Simulation summary

Calculations on YVO3 (Imma) (+2% uniaxial strain along [010], other dimensions held) with DFT-PBEsol yield an average DOS within approximately ±0.2 eV of the Fermi level of 0.530 states/eV per atom, a DOS spin polarization near EF of 99.43 %, a largest on-site spin moment of 1.772 μB, a strain-induced change in total energy of 3.235 meV atom⁻¹ and a uniaxial stress σ (positive in tension) of 5.061 GPa. As measured, unstrained YVO3 (low-temperature perovskite phase (below 75 K), Pnma) has an ordered moment of 1.72 μB (single crystal, for V, neutron diffraction magnetic refinement).
With rSCAN, we obtain for SrPbLi2H6 (P4/mmm, tetragonal) a calculated band gap of 0.65 eV.
With DFT (LDA), we obtain for CrB-type NiB an average DOS within approximately ±0.2 eV of the Fermi level of 0.272 states/eV per atom and an average Fermi velocity of 4.840 10⁵ m/s.
With SevenNet-l3i5 (machine-learned potential), we obtain for SiC (R-3m, rhombohedral) (-1.6% uniaxial strain along [11-20]) (remark: without LO-TO splitting) a highest optical phonon frequency at Γ of 859 cm-1. Experimentally, unstrained SiC (3C (zinc blende), F-43m) has a highest zone-centre phonon of 797.5 cm⁻¹ (292 K, FTIR reflectance).
Calculations on NiRuSi2 (P2_1, monoclinic) with DFT-PBEsol yield a bulk modulus B0 of 232 GPa.
Calculations on HgSnSeTe (R3m, rhombohedral) with rev-vdW-DF2 yield an E_f of -0.22 eV/atom.
Calculations on InBa2SbSe5 (Cmc2_1, orthorhombic) with HSE06@PBE yield a calculated band gap of 1.36 eV. In the lab, it shows a band gap of 1.92 eV (powder).
Calculations on Cu3Pd3CoMn (P-4m2, tetragonal) with DFT-PBE (remark: doubtful) yield an average DOS within approximately ±0.2 eV of the Fermi level of 0.667 states/eV per atom and a DOS spin polarization near EF of -53.00 %.